{"formula": "Mg4Cl3FAt4", "sg": "I-42m", "xc": "PET-MAD-S 1.6+D3(BJ) (machine-learned potential)", "remark": "without LO-TO splitting", "top zone-centre optical mode [1/cm]": 321}
{"formula": "TiAgCu4", "sg": "F-43m", "xc": "DFT-PBEsol", "average volume per atom [Å^3/atom]": 12.9}
{"formula": "chalcopyrite AgGaSe2", "sg": "I-42d", "xc": "DD-r2SCANH", "calculated energy gap [eV]": 1.56, "experiment": "band gap 1.7 eV (optical absorption edge)"}
{"formula": "PdBaO₃", "sg": "R3̄", "xc": "DFT-PBEsol", "heat of formation [eV atom⁻¹]": -1.40}
{"formula": "V₂ZrS₂Se₄", "sg": "C2", "xc": "r2SCAN+rVV10", "density of states N(E) averaged over approximately E_F ± 0.2 eV [states/eV per atom]": 0.411, "spin polarisation near the Fermi level [%]": 70.12, "Voigt–Reuss–Hill shear modulus [GPa]": 23.71, "Young's modulus (Voigt–Reuss–Hill average) [GPa]": 59.10, "largest local magnetic moment (spin contribution) [Bohr magnetons]": 1.327, "polycrystalline Poisson's ratio ν (Hill average)": 0.246}
{"formula": "ScBaSe₂F", "sg": "P4/mmm", "xc": "DFT-PBEsol", "elastic stiffness constant C13 [GPa]": 28.36, "elastic stiffness constant C33 [GPa]": 154.2, "elastic stiffness constant C44 [GPa]": 34.70, "polycrystalline Poisson's ratio ν (Hill average)": 0.245, "aggregate compressional wave velocity V_P [km s⁻¹]": 4.869, "S-wave velocity of the polycrystalline material [km s⁻¹]": 2.831}
{"formula": "Y2HfN3", "sg": "C2/m", "xc": "DFT (r2SCAN)", "average volume per atom [Å^3/atom]": 13.4}
{"formula": "kotulskite (PdTe)", "sg": "P6₃/mmc", "case": "-2.4% biaxial strain in the (10-10) plane", "xc": "PET-MAD-S 1.6 (machine-learned potential)", "lowest q = 0 optical phonon frequency ν_opt (minus sign if imaginary) [1/cm]": 43.65}
{"formula": "Al₃PAs₂", "sg": "I4̄m2", "case": "at 2 GPa", "xc": "DFT-PBEsol", "remark": "without LO-TO splitting", "top zone-centre optical mode [1/cm]": 434}
{"formula": "HfCu₂Rb₂S₄", "sg": "C222", "case": "+3% uniaxial strain along [001]", "xc": "AM05", "remark": "without LO-TO splitting", "top zone-centre optical mode [1/cm]": 386}
{"formula": "In₂SbTe", "sg": "P4/mmm", "xc": "rSCAN", "density of states N(E) averaged over approximately E_F ± 0.2 eV [states/eV per atom]": 0.312, "⟨v_F⟩ [10⁵ m/s]": 10.28}
{"formula": "CsGeSbI6", "sg": "P312", "case": "at 4 GPa", "xc": "DFT-PBEsol", "lowest q = 0 optical phonon frequency ν_opt (minus sign if imaginary) [1/cm]": -32.85}